Calculated properties

DFT-PBE run on NdN (space group P63mc, No. 186) finished: E_f = -1.27 eV atom⁻¹; vs experiment: NdN (rock salt, Fm-3m): formation enthalpy = -327 kJ/mol
DFT-r2SCAN run on hocartite (SnFeAg2S4) finished: E_f = -0.38 eV atom⁻¹; vs experiment: formation enthalpy = -322.1 kJ/mol (298 K, solid-state EMF)
DFT-PBE run on VMnNa2F6 (space group P21/c, No. 14) finished: E_f = -2.54 eV atom⁻¹
DFT-r2SCAN run on Sn2Co6Mn3Sb (space group Immm, No. 71) finished: E_f = -0.16 eV atom⁻¹
DFT-PBE run on VBO3 (space group P-1, No. 2) finished: E_f = -2.26 eV atom⁻¹
DFT-PBE run on NiSc3C4 (space group Immm, No. 71) finished: E_f = -0.44 eV atom⁻¹
DFT-r2SCAN run on Tl2CO3·H2O (space group Cm, No. 8) finished: E_f = -1.11 eV atom⁻¹
r²SCAN+rVV10 run on NbBr2Cl2 (space group Immm) finished: E_f = -1.35 eV atom⁻¹
r²SCAN+rVV10 run on Rb3As (space group P63/mmc, No. 194) finished: E_f = -0.42 eV atom⁻¹
r²SCAN+U run on NiMg2CuO4 (space group P2/m, No. 10) finished: E_f = -1.99 eV atom⁻¹
DFT-PBE run on KIO4 (space group I41/a) finished: E_f = -0.68 eV atom⁻¹; vs experiment: formation enthalpy = -461 kJ/mol (298 K)
DFT-r2SCAN run on MgCaSb (space group I4/mmm, No. 139) finished: E_f = -0.87 eV atom⁻¹
DFT-PBE run on Hf3Ag4O8 (space group R-3m, No. 166) finished: E_f = -1.99 eV atom⁻¹
r²SCAN+U run on Al2MnCl8 (space group C2/m, No. 12) finished: E_f = -1.72 eV atom⁻¹
DFT-HSE06 run on CaSrP4O12 (space group C2, No. 5) finished: E_f = -2.61 eV atom⁻¹
r²SCAN+U+rVV10 run on Rb2VBr4 (space group I4/mmm) finished: E_f = -1.65 eV atom⁻¹
DFT-r2SCAN run on MgPd2Sb (space group Fm-3m) finished: E_f = -0.59 eV atom⁻¹
r²SCAN+rVV10 run on LiTlHgSe2 (space group I-4m2) finished: E_f = -0.64 eV atom⁻¹
DFT-r2SCAN run on Fe2Mn5S8 (space group I-4m2, No. 119) finished: E_f = -0.90 eV atom⁻¹
r²SCAN+U run on Ni2Cs3Cl7 (space group Cmmm, No. 65) finished: E_f = -1.68 eV atom⁻¹
DFT-r2SCAN run on RuTe2 (space group Pa-3, No. 205) finished: E_f = -0.39 eV atom⁻¹; vs experiment: formation enthalpy = -121.1 kJ/mol (powder, 298.15 K, Knudsen effusion mass spectrometry at 860-1030 K)
DFT-r2SCAN run on PbLi2O2 (space group C2/m, No. 12) finished: E_f = -1.61 eV atom⁻¹
DFT-r2SCAN run on AlFe8 (space group R-3, No. 148) finished: E_f = -0.09 eV atom⁻¹
r²SCAN+rVV10 run on Ge2SiO6 (space group P42/mnm) finished: E_f = -2.24 eV atom⁻¹
r²SCAN+rVV10 run on HfBBi (space group P63/mmc, No. 194), NSP calculation finished: E_f = -0.61 eV atom⁻¹
r²SCAN+rVV10 run on Au5Cs3Te4 (space group C2/m, No. 12) finished: E_f = -0.56 eV atom⁻¹
DFT-r2SCAN run on Pr3MnBi5 (space group P63/mcm) finished: E_f = -0.73 eV atom⁻¹
DFT-r2SCAN run on Ga2S3 (space group C2/m, No. 12) finished: E_f = -0.70 eV atom⁻¹; vs experiment: Ga2S3 (Cc): formation enthalpy = -122.8 kcal/mol, or -1.065 eV/atom (298 K)
DFT-r2SCAN run on TaGdGe (space group P4/nmm, No. 129) finished: E_f = -0.68 eV atom⁻¹
DFT-PBE run on Ru2FeTa (space group Fm-3m, No. 225) finished: E_f = -0.18 eV atom⁻¹
DFT-r2SCAN run on CuRhHf2 (space group Fm-3m, No. 225) finished: E_f = -0.49 eV atom⁻¹
DFT-r2SCAN run on CrLaLi3N3 (space group R-3, No. 148) finished: E_f = -0.89 eV atom⁻¹